First-principles data

Formula & Symmetry & Case & Functional & Remark & Result & expt. \\
\hline
Sn$_{2}$Cu$_{4}$Sr & No. 140 & +2.4% biaxial strain in the (001) plane & HSE06 hybrid DFT & - & calculated bandgap 0.00 eV & - \\
ordered Sn$_{0.375}$Ge$_{0.3125}$Si$_{0.3125}$ & No. 156 & - & GFN1-xTB (tight binding) & - & G$_{Hill}$ 22.59 GPa; Young's modulus (Voigt–Reuss–Hill average) 60.41 GPa; elastic stiffness constant C$_{11}$ 88.53 GPa; elastic stiffness constant C$_{12}$ 49.50 GPa; elastic stiffness constant C$_{13}$ 40.88 GPa; elastic stiffness constant C$_{33}$ 119.3 GPa & - \\
TlScF$_{6}$ & No. 148 & - & PET-MAD-S 1.6 (machine-learned potential) & - & E$_{f}$ -3.13 eV/atom & - \\
Pt$_{7}$V$_{6}$ & No. 166 & - & OFR2 & doubtful & N(E) within ~0.4 eV of E$_{F}$ 0.948 states/eV per atom; spin polarization near the Fermi level 21.23 %; maximum atom-resolved spin moment 2.101 Bohr magnetons & - \\
InGaTe3 & R3m & - & optB88-vdW & doubtful: it includes the strain energy of another functional's geometry & E$_{f}$ -0.21 eV/atom & - \\
MgMn$_{8}$Ta$_{3}$ & No. 156 & on the lattice of Ta3Mn8Zn & GAM & - & N(E) within ~0.4 eV of E$_{F}$ 1.040 states/eV per atom; spin polarization near the Fermi level 25.67 %; maximum atom-resolved spin moment 1.744 Bohr magnetons & - \\
Au$_{3}$Pt$_{2}$Y$_{3}$ & No. 189 & - & SevenNet-0 (machine-learned potential) & - & min. optical phonon freq. at Γ (imag. as negative) 37.61 cm^-1 & - \\
LiO$_{2}$I & No. 63 & - & rev-vdW-DF2 & doubtful & direction-averaged hole mass m$_{h}$ (harmonic mean) 1.742 m_e & - \\
H$_{4}$MnO$_{2}$F$_{2}$ & No. 12 & - & r2SCAN+rVV10 & - & average distance from the Mn site to its 4 nearest neighbors 2.114 Å & - \\
ZnCdCaSe$_{3}$ & No. 44 & - & PET-OMAD-S (machine-learned potential) & - & E$_{f}$ -0.95 eV/atom & - \\
GeAsSe & No. 52 & +1.5% biaxial strain in the (001) plane & CAM-B3LYP & - & calculated bandgap 4.93 eV & - \\
33R-SiC & No. 160 & -2.4% biaxial strain in the (10-10) plane & HSE06 hybrid DFT & - & calculated bandgap 2.73 eV & unstrained SiC (33R, R3m): band gap 3.0 eV (4.2 K) \\
C$_{10}$H$_{8}$Cl$_{2}$AuI$_{2}$N$_{2}$ & No. 2 & - & DFT (PBEsol) & doubtful: it includes the strain energy of another functional's geometry & E$_{f}$ -0.03 eV/atom & - \\
TlLa$_{2}$NaSe$_{3}$S & No. 1 & - & r2SCAN meta-GGA & - & m$_{e}$* 0.83 m_e & - \\
WMo5Al2 & P-4m2 & - & DFT (PBEsol) & - & V/N 14.9 Å³/atom & - \\
wurtz-stannite FeCu$_{2}$SiS$_{4}$ & - & spins up-up-down-down & TM & - & maximum atom-resolved spin moment 3.110 Bohr magnetons & FeCu2SiS4 (Pmn21): ordered moment 2.9 μB (for Fe, give or take 0.1, at 2 K, by neutron diffraction, on a powder) \\
NiAgPt$_{2}$Si$_{4}$ & No. 6 & - & r2SCAN meta-GGA & - & a 5.511 Å; cell parameter along the b axis 3.552 Å; length of lattice vector c 6.030 Å; calculated density 9.415 g/cm3; mean nearest-neighbour distance 2.387 Å; cell angle beta (conventional cell) 90.44 degrees & - \\
ordered Sc$_{0.25}$In$_{0.25}$Al$_{0.5}$N & No. 65 & at 3 GPa & HSE06 hybrid DFT & - & V/N 10.2 Å³/atom & - \\
SrMoO3 & Imma & +1.5% uniaxial strain along [001] & PET-OMat-S (machine-learned potential) & - & V/N 13.3 Å³/atom & - \\
Cu$_{2}$GePbP$_{4}$ & No. 82 & - & r2SCAN meta-GGA & - & calculated density 5.428 g/cm3; mean nearest-neighbour distance 2.314 Å; a 5.430 Å; length of lattice vector c 11.01 Å; average distance from the Cu site to its 4 nearest neighbors 2.260 Å & - \\
Al$_{6}$Ag$_{2}$NiMo & No. 38 & -3% uniaxial strain along [100], other dimensions held & PBEsol+DMFT & - & largest persistent d-electron local moment in the paramagnet 0.074 Bohr magnetons; largest instantaneous d-electron local moment 1.633 Bohr magnetons; quasiparticle mass enhancement factor m*/m$_{b}$ 1.066 & - \\
P$_{2}$OS$_{2}$ & No. 12 & - & DFT-LDA & - & direction-averaged hole mass m$_{h}$ (harmonic mean) 0.877 m_e & - \\
Pb2SnZnTe4 & P4/mmm & - & PET-MAD-S 1.6 (machine-learned potential) & - & V/N 31.9 Å³/atom & - \\
Mn$_{8}$Ge & No. 139 & -1.6% biaxial strain in the (001) plane & HSEsol & - & V/N 10.2 Å³/atom & - \\
SnC & No. 160 & - & r2SCAN meta-GGA & - & direction-averaged hole mass m$_{h}$ (harmonic mean) 0.236 m_e & - \\
LaCaPTe & No. 160 & - & r2SCAN meta-GGA & - & E$_{f}$ -1.82 eV/atom & - \\
ordered Sr$_{1.5}$Ca$_{2.5}$NiS$_{6}$ & No. 155 & -0.8% biaxial strain in the (11-20) plane & DFT (PBEsol) & doubtful: the gap is so narrow that the bands may be inverted & direction-averaged hole mass m$_{h}$ (harmonic mean) 0.675 m_e & - \\
GaScRbF$_{7}$ & No. 74 & - & HSE06 hybrid DFT & - & calculated bandgap 7.50 eV & - \\
SnY$_{4}$PTe$_{2}$ & No. 74 & C2/m order with 62% unlike pairs & r2SCAN+SOC & - & N(E) within ~0.4 eV of E$_{F}$ 0.265 states/eV per atom & - \\
In5Br4I & C2/m & +1.2% shear strain between [001] and [010] & SevenNet-l3i5 (machine-learned potential) & - & E(ε) − E(0) 0.127 meV atom⁻¹; shear stress 0.085 GPa & - \\
Mo$_{3}$Ru$_{2}$Nb$_{3}$ & No. 71 & - & MACE-MPA-0 (machine-learned potential) & without LO-TO splitting & highest-frequency Γ mode without LO–TO splitting 239 cm^-1 & - \\
PdMoTiZr & No. 99 & - & PET-OMat-S (machine-learned potential) & - & bulk elastic modulus 146 GPa & - \\